According to DFT (r2SCAN), a Se_Al center in rhombohedral AlBiO₃ (1 in 8) has a lattice parameter a of 5.425 angstrom, a cell length c of 13.62 angstrom, an average distance from the dopant site to its 6 nearest neighbors of 2.055 angstrom and a relative change in volume per atom of 4.408 %.

According to r²SCAN+D3(BJ), a Sn_Ge center in GeS₂ [No. 137] (1 in 8) has a lattice parameter a of 3.508 angstrom, a cell length c of 11.05 angstrom, an average distance from the dopant site to its 4 nearest neighbors of 2.395 angstrom and a relative change in volume per atom of 2.270 %.

At the DFT (r2SCAN) level, F substituting for O (next to 3 Ca and 3 Cd) in Ca2CdO3 [P-3m1] (1 in 12) shows a lattice parameter a of 3.415 angstrom, a cell length c of 8.287 angstrom, an average distance from the dopant site to its 6 nearest neighbors of 2.489 angstrom and a relative change in volume per atom of 2.531 %.

At the hybrid DFT (HSE06) level, SnCs₂Cl₂I₂ [No. 139] shows a lattice parameter a of 5.640 angstrom, a cell length c of 19.31 angstrom, a calculated density of 3.834 g/cc, an average distance from each atom to its closest neighbor of 3.200 angstrom and an average distance d_avg from Cl to the 2 nearest atoms of 2.820 angstrom. When SnCs2Cl2I2 (I4/mmm) is measured, a = 5.59, c = 18.898 Å.

At the DFT (r2SCAN) level, Sc3RhPd2Ga3 [P-62m] shows a lattice parameter a of 7.333 angstrom and a cell length c of 3.279 angstrom.

At the DFT (r2SCAN) level, Ni₅Pt₃Ge₃Si₅ [No. 8] shows a lattice parameter a of 10.67 angstrom, a b-axis lattice constant of 6.977 angstrom and a cell length c of 7.918 angstrom.

According to DFT-PBEsol, a Re_Fe center in iron silicide (FeSi₂) [No. 123] (1 in 8) has a lattice parameter a of 2.714 angstrom, a cell length c of 5.122 angstrom, an average distance from the dopant site to its 8 nearest neighbors of 2.442 angstrom and a relative change in volume per atom of 3.179 %.

According to DFT (r2SCAN), tantalum molybdenum carbide (Ta₆MoC₇) [No. 12] has a lattice parameter a of 10.45 angstrom, a b-axis lattice constant of 3.139 angstrom and a cell length c of 9.448 angstrom.

At the hybrid DFT (HSE06) level, SnMg₄SiO₈ [No. 12] shows a lattice parameter a of 10.29 angstrom, a b-axis lattice constant of 5.903 angstrom and a cell length c of 5.947 angstrom.

At the DFT (r2SCAN) level, an Au_Al center in aluminum boride (AlB₂) [No. 191] (1 in 24) shows a lattice parameter a of 3.003 angstrom, a cell length c of 3.287 angstrom, an average distance from the dopant site to its 12 nearest neighbors of 2.472 angstrom and a relative change in volume per atom of 1.216 %.

According to r²SCAN+D3(BJ), SnHfS₂Te₂ [No. 156] has a lattice parameter a of 3.827 angstrom and a cell length c of 25.52 angstrom.

According to r²SCAN+D3(BJ), a Ge_S center in orthorhombic SiS₂ (1 in 24) has a lattice parameter a of 5.144 angstrom, a b-axis lattice constant of 10.22 angstrom, a cell length c of 5.541 angstrom, an average distance from the dopant site to its 2 nearest neighbors of 2.449 angstrom and a relative change in volume per atom of -0.021 %.

According to hybrid DFT (HSE06), KMgSbCl6 [P312] has a lattice parameter a of 6.748 angstrom, a cell length c of 6.945 angstrom, a calculated density of 2.413 g/cc, an average distance from each atom to its closest neighbor of 2.612 angstrom and an average distance d_avg from Cl to the 2 nearest atoms of 2.591 angstrom.

According to DFT (r2SCAN), the Au-Ag-In compound Au₃Ag₄In₂ [No. 12] has a lattice parameter a of 9.611 angstrom, a b-axis lattice constant of 4.149 angstrom, a cell length c of 8.878 angstrom, a calculated density of 12.65 g/cc, an average distance from each atom to its closest neighbor of 2.891 angstrom and a lattice angle β of the conventional cell of 111.8 deg.

At the DFT (r2SCAN) level, a Mg_Mn center in Pt-Mn compound PtMn [No. 123] (1 in 16) shows a lattice parameter a of 2.857 angstrom, a cell length c of 3.635 angstrom, an average distance from the dopant site to its 12 nearest neighbors of 2.777 angstrom and a relative change in volume per atom of 0.368 %.

According to DFT (r2SCAN), BeZn3S2Se2 [Cmm2] has a lattice parameter a of 7.615 angstrom, a b-axis lattice constant of 7.660 angstrom and a cell length c of 5.397 angstrom.